Within GGA-PBEsol, VOF3 [#9] (compare: structure) is found to have a V_0 (PBEsol) of 20.31 Å^3/atom and a PBEsol formation enthalpy ΔH_f at 0 K of -2.652 eV atom⁻¹. Experiment gives VOF3 (P21/c) a volume of 13.02 Å³/atom (183 K, diffraction).

cubic TiBaO3 [#221] (compare: structure) was studied in GGA-PBEsol, where its V_0 (PBEsol) equals 12.51 Å^3/atom and its PBEsol formation enthalpy ΔH_f at 0 K equals -3.218 eV atom⁻¹. As measured, it has a volume of 12.87 Å³/atom (diffraction). As measured, TiBaO3 (P4mm) has a formation enthalpy of -1653 kJ/mol (298 K).

Al3Ba [#63] (compare: mixture) was studied in GGA-PBEsol, where its V_0 (PBEsol) equals 25.25 Å^3/atom and its PBEsol formation enthalpy ΔH_f at 0 K equals -0.217 eV atom⁻¹.

Within GGA-PBEsol, Hf11GaN12 [#187] (compare: mixture) is found to have a V_0 (PBEsol) of 11.79 Å^3/atom and a PBEsol formation enthalpy ΔH_f at 0 K of -1.735 eV atom⁻¹.

RhKP [#129] (compare: mixture) was studied in GGA-PBEsol, where its V_0 (PBEsol) equals 26.09 Å^3/atom and its PBEsol formation enthalpy ΔH_f at 0 K equals -0.656 eV atom⁻¹.

Within GGA-PBEsol, Rh3Ti6Y [#63] (compare: mixture) is found to have a V_0 (PBEsol) of 16.67 Å^3/atom and a PBEsol formation enthalpy ΔH_f at 0 K of -0.537 eV atom⁻¹.

Cu8ScBa [#160] (compare: mixture) was studied in GGA-PBEsol, where its V_0 (PBEsol) equals 17.18 Å^3/atom and its PBEsol formation enthalpy ΔH_f at 0 K equals 0.000 eV atom⁻¹.

Within GGA-PBEsol, Al12Pd [#65] (compare: mixture) is found to have a V_0 (PBEsol) of 16.46 Å^3/atom and a PBEsol formation enthalpy ΔH_f at 0 K of -0.119 eV atom⁻¹.

Ba2Sc2O5 [Ima2] (compare: mixture) was studied in GGA-PBEsol, where its V_0 (PBEsol) equals 15.94 Å^3/atom and its PBEsol formation enthalpy ΔH_f at 0 K equals -3.223 eV atom⁻¹.

Within GGA-PBEsol, Ge2SiO6 [C2] (compare: mixture) is found to have a V_0 (PBEsol) of 13.32 Å^3/atom and a PBEsol formation enthalpy ΔH_f at 0 K of -2.046 eV atom⁻¹.

FeZrAs [#189] (compare: mixture) was studied in GGA-PBEsol, where its V_0 (PBEsol) equals 15.08 Å^3/atom, its PBEsol formation enthalpy ΔH_f at 0 K equals -0.816 eV atom⁻¹ and its largest atomic magnetic moment calculated with the PBEsol functional equals 1.60 Bohr magnetons.

Within GGA-PBEsol, rhombohedral In2ZnS4 (compare: structure) is found to have a V_0 (PBEsol) of 22.51 Å^3/atom and a PBEsol formation enthalpy ΔH_f at 0 K of -0.591 eV atom⁻¹. In the lab, In2ZnS4 (R3m) shows a volume of 22.65 Å³/atom (diffraction).

Within GGA-PBEsol, Au2Ac3Si2 [#71] (compare: mixture) is found to have a V_0 (PBEsol) of 26.96 Å^3/atom and a PBEsol formation enthalpy ΔH_f at 0 K of -0.727 eV atom⁻¹.